Simulation summary

## ordered Ge₀.₂₅Si₀.₇₅O₂ (Pmmm), -1.5% strain along [001], no Poisson relaxation
DFT-PBE results
average electron effective mass: 0.42 m_e

## HfTa₂WC₄ (R3m), -1% equibiaxial strain in (0001)
DFT-r2SCAN results
calculated band-gap energy: 0.0 eV

## ordered SnS₁.₅Se₀.₅ (Pm)
GW (G₀W₀@PBEsol) results
calculated band-gap energy: 1.5 eV

## LaBiFe₂O₆ (R3), -1.5% equibiaxial strain in (112̄0)
DFT-PBE results
c lattice constant: 13.58 angstrom
calculated density: 7.479 g/cc
nearest-neighbor distance averaged over all atoms: 2.041 angstrom
shortest O–neighbor distance in the first coordination shell: 1.933 angstrom
longest O–neighbour distance in the first coordination sphere: 2.141 angstrom
(112̄0) out-of-plane strain: 1.200 %

## Mn₆ZnGaC₂ (P4/mmm)
DFT-PBE results
remark: doubtful: it includes the strain energy of another functional's geometry
formation energy from the elements: -0.1 eV per atom

## thiospinel iron diindium tetrasulfide, ferromagnetic (001) sheets with alternating magnetization
DFT-PBE results
remark: doubtful: it includes the strain energy of another functional's geometry
ΔE relative to the FM-initialized calculation: 27.41 meV per Fe atom

## PbSiGe₂ (P4̄m2), fixed SnSiGe₂ cell
DFT-r2SCAN results
remark: without LO-TO splitting
highest Γ-point phonon frequency: 376 cm-1

## Sr₂HfZrO₆ (P4/mmm), under 20 GPa
WC results
remark: doubtful
directionally averaged hole effective mass (harmonic mean): 1.135 m_e

## AlSn (P3m1)
DFT-r2SCAN results
remark: doubtful
mean magnitude of the group velocity on the Fermi surface: 9.783 10⁵ m/s

## Tb5NiBi3 (P-62m)
DFT-PBE results
a-axis lattice constant: 9.341 angstrom
c lattice constant: 6.446 angstrom

## NiTi2 (Fm-3m)
DFT-PBEsol results
atomic volume: 16 Å^3/atom
experiment: NiTi2 (Fd-3m): volume = 14.94 Å³/atom (diffraction)

## ordered RuGe₀.₅Si₀.₅ (P2₁)
r2SCAN+rVV10 results
formation energy from the elements: -0.5 eV per atom

## Bi₂Mn₂Al₂O₉ (Pbam)
PBE+U results
atomic volume: 14 Å^3/atom

## tetrataenite (NiFe), [001] axis strained uniaxially by +1.6%
DFT-PBEsol results
remark: without LO-TO splitting
highest Γ-point phonon frequency: 291 cm-1

## ScTiO₃ (R3̄c), fixed ScYO₃ cell
DFT-r2SCAN results
net spin moment: 0.2 μB per atom

## KNaH₄N₂ (Pm)
PBE0 results
calculated E_g (direct): 4.228 eV

## TiGeO₄ (Cmmm)
DFT-PBEsol results
lowest zone-centre optic mode frequency (negative when imaginary): 110.8 cm-1

## Cd₃SeTe₂ (I4̄m2)
Stillinger-Weber (force field) results
atomic volume: 32 Å^3/atom

## KScZr₂O₆ (Amm2)
DFT-PBEsol results
directionally averaged hole effective mass (harmonic mean): 1.797 m_e

## Co₃Ag₃Sb₂ (P4mm)
DFT-PBE results
density of states N(E) averaged over approximately E_F ± 0.2 eV: 0.965 states/eV per atom
spin polarisation near the Fermi level: -52.08 %
highest spin magnetic moment among all atomic sites: 1.579 Bohr magnetons

## Ba₂Au₃Sb₃O₈ (R32), under 2.5 GPa
DFT-PBE results
remark: doubtful
shortest Sb–neighbor distance in the first coordination shell: 2.175 angstrom

## spinel iron thiochromite
DFT-PBE results
atomic volume: 17 Å^3/atom
experiment: volume = 17.85 Å³/atom (diffraction)

## PtNi₂ (I4/mmm)
LDA (VWN) results
density of states N(E) averaged over approximately E_F ± 0.2 eV: 1.739 states/eV per atom
mean magnitude of the group velocity on the Fermi surface: 2.668 10⁵ m/s
spin polarisation near the Fermi level: -65.80 %
highest spin magnetic moment among all atomic sites: 0.688 Bohr magnetons

## Ta₄VN₅ (P6̄m2), +1.6% equibiaxial strain in (0001)
DFT-PBEsol results
density of states N(E) averaged over approximately E_F ± 0.2 eV: 0.083 states/eV per atom
energy difference ΔE with respect to the unstrained lattice: 12.61 meV/atom
mean in-plane normal stress in the tension-positive convention: 12.16 GPa